Crystal  Space group  Case  Method  Result  observed
ordered TiS1.5Se0.5  P3m1, no. 156  -  DFT (LDA)  elastic constant C33 59.87 GPa; elastic constant C44 21.23 GPa  -
Zr2Co2BiSb  R3m  -  DFT-PBE  elastic constant C33 202.9 GPa; elastic constant C44 80.46 GPa  -
ScGaCu2O4  P-3m1, no. 164  -  DFT-PBEsol  elastic constant C33 440.5 GPa; elastic constant C44 22.89 GPa  -
AlGaIn2O6  P-6m2, no. 187  -  DFT-PBEsol  elastic constant C33 298.1 GPa; elastic constant C44 101.9 GPa; VRH Poisson's ratio 0.310; longitudinal wave speed cL in a polycrystal 6.972 km s⁻¹; polycrystalline transverse sound velocity 3.657 km s⁻¹; Debye characteristic temperature from elastic data 543.3 K  -
magnesium diiodide (MgI2)  R-3m, no. 166  -  revPBE+D3  elastic constant C33 33.58 GPa; elastic constant C44 8.55 GPa; VRH Poisson's ratio 0.251  -
TaBiPb2O6  R-3, no. 148  -  DFT-PBE  elastic constant C33 144.9 GPa; elastic constant C44 49.99 GPa; VRH Poisson's ratio 0.321; longitudinal wave speed cL in a polycrystal 4.081 km s⁻¹; polycrystalline transverse sound velocity 2.094 km s⁻¹; Debye characteristic temperature from elastic data 279.9 K  -
GaAlP2  P-4m2  -  DFT-PBE  elastic constant C33 125.7 GPa; elastic constant C44 62.23 GPa; VRH Poisson's ratio 0.245; empirically predicted hardness HV 7.416 GPa; longitudinal wave speed cL in a polycrystal 6.784 km s⁻¹; polycrystalline transverse sound velocity 3.945 km s⁻¹  -
Zn2CdTe3  P63mc, no. 186  -  DFT-PBEsol  elastic constant C33 91.52 GPa; elastic constant C44 15.87 GPa  -
ordered In1.5Al0.5O3  R3, no. 146  -  DFT-PBE  elastic constant C33 229.2 GPa; elastic constant C44 65.64 GPa; VRH Poisson's ratio 0.307; longitudinal wave speed cL in a polycrystal 6.328 km s⁻¹; polycrystalline transverse sound velocity 3.339 km s⁻¹; Debye characteristic temperature from elastic data 485.9 K  -
ordered Cs0.5K0.5F  P4/mmm, no. 123  -  DFT-PBE  elastic constant C33 47.29 GPa; elastic constant C44 9.39 GPa  -
Mg3S2Se  P3m1, no. 156  under 3 GPa  DFT-PBEsol  elastic constant C33 99.65 GPa; elastic constant C44 12.43 GPa; VRH Poisson's ratio 0.395; longitudinal wave speed cL in a polycrystal 5.707 km s⁻¹; polycrystalline transverse sound velocity 2.374 km s⁻¹; Debye characteristic temperature from elastic data 283.0 K  -
ordered Ga0.5Al0.5As  P3m1, no. 156  -  DFT-PBE  elastic constant C33 140.4 GPa; elastic constant C44 31.96 GPa  -
InGaAlP3  P3m1  on the lattice of InGaAlAs3  DFT-PBEsol  elastic constant C33 111.7 GPa; elastic constant C44 34.77 GPa; VRH Poisson's ratio 0.168; longitudinal wave speed cL in a polycrystal 5.299 km s⁻¹; polycrystalline transverse sound velocity 3.347 km s⁻¹; Debye characteristic temperature from elastic data 377.2 K  -
wurtzite gallium monophosphide  P63mc, no. 186  -  DFT-PBE  elastic constant C33 173.9 GPa; elastic constant C44 41.14 GPa; VRH Poisson's ratio 0.231; empirically predicted hardness HV 7.567 GPa; longitudinal wave speed cL in a polycrystal 5.983 km s⁻¹; polycrystalline transverse sound velocity 3.538 km s⁻¹  GaP (F-43m): Poisson's ratio = 0.305 (298 K), Knoop hardness = 9.45 GPa (25 g load, varies by ±1550 MPa with indenter orientation), longitudinal speed of sound = 6.33 km/s, transverse speed of sound = 3.75 km/s
AlGa2As3  I-4m2, no. 119  -  DFT-PBEsol  elastic constant C33 108.1 GPa; elastic constant C44 53.32 GPa; VRH Poisson's ratio 0.252; empirically predicted hardness HV 6.315 GPa; longitudinal wave speed cL in a polycrystal 5.150 km s⁻¹; polycrystalline transverse sound velocity 2.967 km s⁻¹  -
SnScLa  I4/mmm, no. 139  -  DFT-PBEsol  elastic constant C33 118.8 GPa; elastic constant C44 10.57 GPa  -
Sn3Si2C  I-4m2, no. 119  -  DFT (LDA)  elastic constant C33 122.0 GPa; elastic constant C44 51.88 GPa; VRH Poisson's ratio 0.275; empirically predicted hardness HV 6.339 GPa; longitudinal wave speed cL in a polycrystal 5.080 km s⁻¹; polycrystalline transverse sound velocity 2.831 km s⁻¹  -
chromium disilicide (CrSi2)  P6422, no. 181  -  DFT-r2SCAN  elastic constant C33 457.8 GPa; elastic constant C44 170.6 GPa; VRH Poisson's ratio 0.183; longitudinal wave speed cL in a polycrystal 9.387 km s⁻¹; polycrystalline transverse sound velocity 5.848 km s⁻¹; Debye characteristic temperature from elastic data 848.0 K  C33 = 385.2 GPa (single crystal), C44 = 149.1 GPa (single crystal), Poisson's ratio = 0.16 (single crystal), Debye temperature = 793 K (single crystal, from elastic constants, from the single-crystal elastic constants of Nakamura)
Al4AsSb3  P3m1  -  DFT-PBE  elastic constant C33 111.8 GPa; elastic constant C44 24.30 GPa  -
WMoSe4  P-6m2  -  DFT (LDA)  elastic constant C33 54.87 GPa; elastic constant C44 21.45 GPa; VRH Poisson's ratio 0.195  -
Cd4Zn2S5Te  P3m1  -  DFT-PBE  elastic constant C33 94.12 GPa; elastic constant C44 16.68 GPa  -
Mg3HgS3Se  P3m1, no. 156  -  DFT-r2SCAN  elastic constant C33 93.26 GPa; elastic constant C44 15.82 GPa; VRH Poisson's ratio 0.354; longitudinal wave speed cL in a polycrystal 4.598 km s⁻¹; polycrystalline transverse sound velocity 2.183 km s⁻¹; Debye characteristic temperature from elastic data 252.5 K  -
Co6ZnGeC2  P4/mmm  -  DFT (LDA)  elastic constant C33 480.9 GPa; elastic constant C44 76.04 GPa  -
W2S3Se  P3m1  -  PBE+D3(BJ)  elastic constant C33 68.19 GPa; elastic constant C44 22.48 GPa; VRH Poisson's ratio 0.197  -